Crystal; Space group; Case; Theory; Result; measured
ordered Mg₀.₅Cd₀.₂₅Zn₀.₂₅O; P4/mmm; (110) in-plane biaxial strain of +1%; PBEsol; lowest optical phonon at the zone centre (negative if imaginary) 102.2 cm⁻¹; -
WC-type niobium nitride; -; cell parameters taken from WN; PET-MAD-S 1.6 (machine-learned potential); lowest optical phonon at the zone centre (negative if imaginary) 566.2 cm⁻¹; -
scandium fluoride (ScF₃); Pm3̄m; -; PBE; "lowest optical phonon at the zone centre (negative if imaginary) 129.6 cm⁻¹; mean electronic relative permittivity 2.230; long-wavelength refractive index (mean over directions) 1.493; birefringence (extraordinary less ordinary index) 0.000"; refractive index 1.401 (at 589 nm, only one index listed)
chalcopyrite cadmium silicon arsenide; I4̄2d; (001) in-plane biaxial strain of +4.5%; r2SCAN; lowest optical phonon at the zone centre (negative if imaginary) 51.63 cm⁻¹; -
Ga₂AlPAs₂; P3m1; (112̄0) in-plane biaxial strain of -0.75%; r2SCAN; "lowest optical phonon at the zone centre (negative if imaginary) 59.81 cm⁻¹; mean electronic relative permittivity 9.664; long-wavelength refractive index (mean over directions) 3.109"; -
sodium bismuth titanate (NaBiTi₂O₆); R3; +0.8% [0001] uniaxial strain; r2SCAN; "lowest optical phonon at the zone centre (negative if imaginary) 92.81 cm⁻¹; mean electronic relative permittivity 5.864; long-wavelength refractive index (mean over directions) 2.422; birefringence (extraordinary less ordinary index) -0.221"; Na0.5Bi0.5TiO3 (alloy, R3c): refractive index 2.346 (film, at 2066 nm, ellipsometry)
Pb₇S₂Se₅; Immm; -; PET-MAD-S 1.6 (machine-learned potential); lowest optical phonon at the zone centre (negative if imaginary) -41.65 cm⁻¹; -
Li3Sb; P4/mmm; -; PBEsol; lowest optical phonon at the zone centre (negative if imaginary) 210.9 cm⁻¹; -
Pd3Ir2NiSi3; Pm; -; SevenNet-l3i5 (machine-learned potential); lowest optical phonon at the zone centre (negative if imaginary) 68.72 cm⁻¹; -
TiTaCo₂; P4/mmm; -; SevenNet-0 (machine-learned potential); lowest optical phonon at the zone centre (negative if imaginary) 54.66 cm⁻¹; -
tantalum pentoxide (Ta₂O₅); Cmmm; -; PBEsol; lowest optical phonon at the zone centre (negative if imaginary) 21.43 cm⁻¹; -
RbSn₂As₃O₁₂; R3̄; -; MACE-MPA-0 (machine-learned potential); lowest optical phonon at the zone centre (negative if imaginary) 44.43 cm⁻¹; -
ordered InSe₀.₅S₀.₅; P6̄m2; -; PBE+D3(BJ); lowest optical phonon at the zone centre (negative if imaginary) 18.91 cm⁻¹; -
Nb₃MoSi₄; Pm; -; MACE-MPA-0 (machine-learned potential); lowest optical phonon at the zone centre (negative if imaginary) 83.15 cm⁻¹; -
BeBi₃PS₄; P4̄3m; -; PET-OMat-S (machine-learned potential); lowest optical phonon at the zone centre (negative if imaginary) -153.4 cm⁻¹; -
ordered InAl₀.₅Ga₀.₅Te₃; P1; -; MACE-MPA-0 (machine-learned potential); lowest optical phonon at the zone centre (negative if imaginary) 27.69 cm⁻¹; -
ordered Ta₀.₅Nb₀.₅P; P3m1; -; PET-MAD-S 1.6 (machine-learned potential); lowest optical phonon at the zone centre (negative if imaginary) -71.53 cm⁻¹; -
PNbO₄; Cmmm; -; SevenNet-l3i5 (machine-learned potential); lowest optical phonon at the zone centre (negative if imaginary) 77.57 cm⁻¹; -
ordered AlSb₀.₅As₀.₅; P3m1; -; r²SCAN+rVV10; lowest optical phonon at the zone centre (negative if imaginary) 59.66 cm⁻¹; -
CsSr₂AsI₂; P6̄m2; -; PET-MAD-S 1.6 (machine-learned potential); lowest optical phonon at the zone centre (negative if imaginary) 40.80 cm⁻¹; -
ordered Ga₀.₂₅Al₀.₇₅N; P4̄m2; (110) plane strained biaxially by -3.6%, remaining dimensions unchanged; PBEsol; lowest optical phonon at the zone centre (negative if imaginary) 184.4 cm⁻¹; -
ordered Ti₀.₅Zr₀.₅O₂; P4̄m2; -; PBE; "lowest optical phonon at the zone centre (negative if imaginary) -141.9 cm⁻¹; mean electronic relative permittivity 6.845; long-wavelength refractive index (mean over directions) 2.616; birefringence (extraordinary less ordinary index) -0.349"; Ti0.5Zr0.5O2 (Pbcn): refractive index 2.2 (film, at 500 nm)
CuTe₂Cl; -; nanosheet; PET-MAD-S 1.6 (machine-learned potential); lowest optical phonon at the zone centre (negative if imaginary) 47.64 cm⁻¹; -
beryllium (Be); P6₃/mmc; (0001) in-plane biaxial strain of -0.8%; PET-OMAD-S (machine-learned potential); lowest optical phonon at the zone centre (negative if imaginary) 469.5 cm⁻¹; -